[hybrid DFT (HSE06)] Li7Sb (P-6m2): density of states N(E) averaged over approximately E_F ± 0.2 eV = 0.212 states/eV per atom
[DFT (r2SCAN)] H4PF (P-43m) (remark: doubtful: two programs disagree under PBEsol): static k value = 39.3
[DFT (r2SCAN)] Mg4Pt2SnGe (P-6m2): cell volume per atom = 18.6 A^3/atom
[DFT (r2SCAN)] La3Y3Zn3Mg2Al (Imm2) (remark: without LO-TO splitting): highest-frequency Γ mode without LO–TO splitting = 226 cm-1
[SevenNet-0 (machine-learned potential)] ordered MgSe0.8Te0.2 (R3m): isotropic shear modulus μ (Hill approximation) = 17.08 GPa, Young's modulus E in the Hill approximation = 45.23 GPa, elastic stiffness coefficient c11 = 71.66 GPa, elastic stiffness coefficient c12 = 31.30 GPa, elastic stiffness coefficient c13 = 26.61 GPa, elastic stiffness coefficient c33 = 73.11 GPa
[M06-SX] ordered Mg3Ga0.5Al0.5 (P4/mmm) (remark: doubtful: the k-mesh, or the interpolation on it, may be too coarse): density of states N(E) averaged over approximately E_F ± 0.2 eV = 0.324 states/eV per atom
[PBEsol+SOC] HfTiNbZn (P4mm): calculated E_g = 0.00 eV
[LAK] VTaCB (P-6m2): heat of formation = -0.26 eV atom⁻¹
[r2SCAN+D3(BJ)] ZnAsSe2S (P-1) (remark: without LO-TO splitting): highest-frequency Γ mode without LO–TO splitting = 406 cm-1
[hybrid DFT (HSE06)] Ti3Ru5 (P-6m2) (remark: doubtful: it includes the strain energy of another functional's geometry): heat of formation = -0.14 eV atom⁻¹
[DFT (r2SCAN)] CaGe (Cmcm), +1.5% equibiaxial strain in (001) (remark: without LO-TO splitting): highest-frequency Γ mode without LO–TO splitting = 218 cm-1
[DFT-PBEsol] TiNbCAs (P6_3mc): cell volume per atom = 13.4 A^3/atom
[hybrid DFT (HSE06)] KRb2Cu3AsP (R3m): theoretical density = 3.928 g cm⁻³, ⟨d_NN⟩ = 2.747 angstrom, unit cell dimension a = 6.035 angstrom, c = 20.37 angstrom, average distance d_avg from P to the 3 nearest atoms = 2.244 angstrom, average distance d_avg from As to the 3 nearest atoms = 2.355 angstrom
[DFT (r2SCAN)] WSnO4 (P213) (remark: without LO-TO splitting): highest-frequency Γ mode without LO–TO splitting = 973 cm-1; vs experimental value: highest zone-centre phonon = 955.8 cm⁻¹ (Raman and infrared spectroscopy)
[DFT (r2SCAN)] NaAg2ScCl6 (R-3), -2% axial strain in the [1-100] direction: cell volume per atom = 23.8 A^3/atom
[DFT (r2SCAN)] Zn2Cu (P4/nmm), -1.2% biaxial strain in the (001) plane: unit cell dimension a = 2.776 angstrom, c = 10.16 angstrom, theoretical density = 8.246 g cm⁻³, ⟨d_NN⟩ = 2.559 angstrom, minimum first-shell distance around Cu = 2.482 angstrom, longest Cu bond length in the first coordination shell = 2.776 angstrom; vs experimental value: unstrained Zn2Cu (danbaite, cubic): density = 7.36 g/cm³ (calculated from cell, X-ray)
[DFT (r2SCAN)] Mg2GaGe (Amm2): dimensionless electron–phonon coupling λ_el-ph = 0.242, electronic mean free path at T = 300 K = 20.66 nm
[GFN1-xTB (tight binding)] InB5P4As2 (P3m1): cell volume per atom = 13.8 A^3/atom
[rVV10] HfSn2S4Se2 (Cm), -2.4% biaxial strain in the (001) plane: lowest Γ-point phonon frequency excluding acoustic modes (imaginary reported as negative) = 39.65 cm-1
[PET-OMat-S (machine-learned potential)] MgCdSnS3 (P3m1): lowest Γ-point phonon frequency excluding acoustic modes (imaginary reported as negative) = 59.40 cm-1
[DFT-PBEsol] ordered Mg0.25Zn0.25Cd0.5Te (Cm), -3% equibiaxial strain in (010) (remark: doubtful): mean high-frequency relative permittivity = 7.996, directionally averaged long-wavelength refractive index = 2.828
[DFT (r2SCAN)] mohite (Cu2SnS3), external pressure of 3 GPa: lowest Γ-point phonon frequency excluding acoustic modes (imaginary reported as negative) = 53.82 cm-1
[PBEsol+D3] Ag2GaBS4 (I-4): cell volume per atom = 18.1 A^3/atom
[DFT (r2SCAN)] MoNi3 (P6_3/mmc): theoretical density = 9.750 g cm⁻³, ⟨d_NN⟩ = 2.512 angstrom, unit cell dimension a = 5.030 angstrom, c = 4.229 angstrom, d_min(Mo–any atom) = 2.515 angstrom